According to DFT (r2SCAN), Al3InSc4N8 (No. 10) has an effective mass of electrons of 0.32 m_e.
According to PBE+D4, the (110) surface plane of NaC (No. 142) (9.6 Å thick film) has an ionization energy of 4.94 eV.
According to DFT (PBEsol), Co2Mn (No. 164) has a length of lattice vector a of 2.414 Å, a length of lattice vector c of 5.932 Å, a density of 9.583 g cm⁻³, an average nearest-neighbor distance of 2.400 Å and a shortest interatomic distance d_min of 2.400 Å.
At the DFT (r2SCAN) level, FeCdO2 (No. 98) shows a net magnetic moment μ of 1.00 μ_B/atom.
At the AM05 level, the (111) surface of fluorite-type PtSn2 (Fm-3m) (3.7 Å film) shows a work function φ of 4.07 eV.
At the PBE0@PBE level, HfZr2SiO8 (I-4) shows a calculated largest gap near EF of 6.881 eV and a calculated energy of the lowest unoccupied state relative to the highest occupied state of 6.881 eV.
At the vdW-DF2 level, a Ga dopant on a Pt site (Ga_Pt) in NiPtFe (No. 156) (dopant: Ga, 25%) shows an electronic DOS in a window of about ±0.4 eV centered on the Fermi energy of 0.898 states/eV per atom, a near-EF spin polarization of -49.07 %, a total magnetic moment per cell of 14.01 μB and a largest local magnetic moment (spin contribution) of 2.715 μB.
According to DFT (r2SCAN), the (001) surface plane of NiPdSi2 (No. 4) (9.3 Å thick film) (remark: doubtful: it includes the strain energy of another functional's geometry) has a surface energy γ of 0.64 J/m².
In the lab, MoN (phase not stated) shows a formation enthalpy of -70 kJ/mol. At the BLYP level, MoN (P63/mmc) (remark: doubtful: it includes the strain energy of another functional's geometry) shows a formation energy from the elements of -0.46 eV/atom.
Experiment gives bulk GeS2 (amorphous) an optical gap of 3.07 eV (298 K, Tauc gap). At the HSE06@PBE level, the (110) surface plane of tetragonal GeS2 (No. 122) (13.8 Å thick film) shows a calculated band-gap energy of 3.11 eV.
According to DFT (LDA), a (11-20) film of GaInNAs (thickness: approx. 7 Å, indexing: ordered cell, substitution: Sb for outermost As) has a calculated band-gap energy of 0.21 eV.
In the lab, Fe (Im-3m) shows a mean surface energy of 2.475 J/m² (extrapolated to 0 K, from the liquid's surface tension). At the DFT (PBE) level, the (10-11) surface of hcp Fe (P63/mmc) (11.2 Å film) (remark: doubtful) shows a surface energy γ of 3.30 J/m².
At the r²SCAN+D4 level, B2 TlCa shows an electronic DOS in a window of about ±0.4 eV centered on the Fermi energy of 0.455 states/eV per atom.
Experiment gives Ta2O5 (phase not stated) an electron affinity of 3.3 eV. At the DFT (LDA) level, the (010) surface plane of Ta2O5 (No. 65) (12.9 Å thick film) shows an electron affinity (EA) of 5.06 eV.
In experiments on GaCuI4 (I-4), a = 6.123, c = 11.497 Å (diffraction). According to DFT (PBE), GaCuI4 (No. 82) has a length of lattice vector a of 6.623 Å and a length of lattice vector c of 11.41 Å.
At the DFT (PBEsol) level, Ru2CuAl (Pmn21) shows an electronic DOS in a window of about ±0.2 eV centered on the Fermi energy of 0.939 states/eV per atom.
According to GFN1-xTB (tight binding), a Nb dopant on a W site (Nb_W) (site 1 of 2) in ReMoW2S8 (No. 25) (1 in every 4 substituted) (remark: doubtful: it relaxed to a cell whose proportions differ from the given one's by over 8%) has an electronic DOS in a window of about ±0.4 eV centered on the Fermi energy of 0.159 states/eV per atom.
According to DFT (PBEsol), AgHf2 (No. 139) has an electronic DOS in a window of about ±0.2 eV centered on the Fermi energy of 0.422 states/eV per atom and an average vF of 4.571 10⁵ m/s.
According to DFT (PBEsol), the (001) surface plane of MoSi2-type CuHf2 (No. 139) (11.0 Å thick film) has an electronic DOS in a window of about ±0.2 eV centered on the Fermi energy of 1.698 states/eV per atom.
At the HSE06+D3(BJ)-ATM level, the (110) surface plane of PtHfS2Se2 (No. 44) (10.6 Å thick film) shows an ionization energy of 6.15 eV.
According to DFT (PBE), Sb substituting for W in WSiO4 (I-4m2) (1 in 4) has a substitution energy of 0.84 eV.
According to DFT (PBE), the (110) surface plane of CoMoTa2 (No. 225) (8.9 Å thick film) has an electronic DOS in a window of about ±0.2 eV centered on the Fermi energy of 0.856 states/eV per atom, a near-EF spin polarization of 7.88 % and a largest local magnetic moment (spin contribution) of 0.991 μB.
According to DFT (PBEsol), In3GaS4 (Pm) has an atomic volume of 22.2 Å³ per atom.
According to DFT (PBE), F substituting for O (4-fold site) in Ba2LaNbO6 (C2/m) (8.33% F) (remark: doubtful) has a total magnetic moment per cell of 0.352 μB and a largest local magnetic moment (spin contribution) of 0.140 μB.
When Au (fcc, Fm-3m) is measured, the work function is 5.2 eV (single crystal, (110) face). According to DFT (PBE), the (110) surface plane of bcc Au (4.6 Å thick film) has a work function φ of 5.34 eV.
At the PBE+D4 level, InLuO3 (No. 12) (remark: doubtful: it includes the strain energy of another functional's geometry) shows a formation energy from the elements of -2.55 eV/atom.
Measurements on bulk GaInO3 (β-Ga2O3 type, C2/m) find a band gap of 3.3 eV (approximate). According to HSE06@PBE, the (100) surface plane of monoclinic GaInO3 (6.3 Å thick film) (remark: doubtful: differences from other cells or methods may come from unequal k-meshes, smearings or other settings) has a calculated band-gap energy of 3.57 eV.
At the MACE-MPA-0 (machine-learned potential) level, GaNi2As (No. 26) (remark: without LO-TO splitting) shows a highest optical phonon frequency at Γ of 232 cm-1.
At the MACE-MPA-0+D3(BJ) (machine-learned potential) level, a sheet of Hf2SnS3O3 shows a mixing energy relative to isostructural Hf2SnS6 and Hf2SnO6 sheets of 19.39 meV/atom.
According to PBE+D3(BJ), a neutral Mo vacancy defect (Vac_Mo) (next to 3 S and 3 Te) in Mo2W2S7Te (No. 156) (36 atoms/cell) (remark: doubtful) has a total magnetic moment per cell of 0.319 μB and a largest local magnetic moment (spin contribution) of 0.094 μB.
At the vdW-DF-C09 level, the (100) surface of Al3P2As (I-4m2) (3.9 Å film) shows a calculated band-gap energy of 2.09 eV.
According to MS2, a neutral As vacancy defect (Vac_As) (site 1 of 4) in Ga3PAs2 (No. 156) (36 atoms/cell) (remark: doubtful: the moment doesn't fit the electron count, so bands are partly filled on this k-mesh) has a total magnetic moment per cell of 0.500 μB and a largest local magnetic moment (spin contribution) of 0.046 μB.